Computed values

* Ca2ThBr6 (P3m1): HSE06 computed band gap 0.83 eV
* BeSiO<sub>3</sub> (Aem2): PBE0 computed band gap 8.30 eV
* CaCd2P2 (P-3m1): BEEF-vdW energy of formation -0.59 eV per atom
* EuBe3O4 (P-62c): r2SCAN net moment 0.88 μB per atom
* Cs2CrMoS4 (C2): r2SCAN volume 31.2 Å³ per atom
* Tl2Cl3 (R-3): r2SCAN+rVV10 computed least direct gap 2.24 eV
* Cs2Pt (P63/mmc), no spin: PBE volume 40.3 Å³ per atom
* CrOF (I41md): r2SCAN+rVV10 volume 12.2 Å³ per atom
* Sn<sub>2</sub>Pt<sub>4</sub>Sr (I4/mcm): PBE density 12.55 g/cm³, energy above competing phases 82 meV/atom, cohesive energy 4.91 eV/atom, states at Fermi level 0.34 per eV per atom
* FeVO<sub>5</sub>P (C2/c): r2SCAN+U net moment 0.25 μB per atom
* VSBr (Pmmn): r2SCAN+rVV10 net moment 0.67 μB per atom
* PdRb<sub>2</sub>F<sub>6</sub> (Fm-3m): HSE06 volume 18.5 Å³ per atom [observed: volume = 17.48 Å³/atom (diffraction)]
* MgBa<sub>2</sub>F<sub>6</sub> (I4/m): r2SCAN0 volume 14.9 Å³ per atom
* potassium sulphate (C2/m): PBE density 2.47 g/cm³, energy above competing phases 30 meV/atom, cohesive energy 4.31 eV/atom [observed: K2SO4 (arcanite, orthorhombic, Pnma): density = 2.662 g/cm³]
* Ni<sub>2</sub>BaO<sub>2</sub> (I4<sub>1</sub>/amd): HSE06 band gap by HSE06 1.95 eV
* Be<sub>3</sub>Os (I4/mmm): HSE06 computed band gap 0.53 eV